We ran r2SCAN+rVV10 on BaEuN2 in C2/m, #12 and found that its computed band gap is 0.00 eV.
We ran r2SCAN on CaW5B18 in P3m1, #156 and found that its computed band gap is 0.00 eV.
When ScVO4 in P2/c, #13 is calculated with DD-RSH-CAM, the computed band gap is 4.20 eV. Experiment gives ScVO4 (I41/amd) an optical gap of 3.49 eV (77 K, lowest band of the luminescence excitation spectrum).
We ran HSE06 on InAsSe in P2_1/m, #11 and found that its computed band gap is 0.91 eV.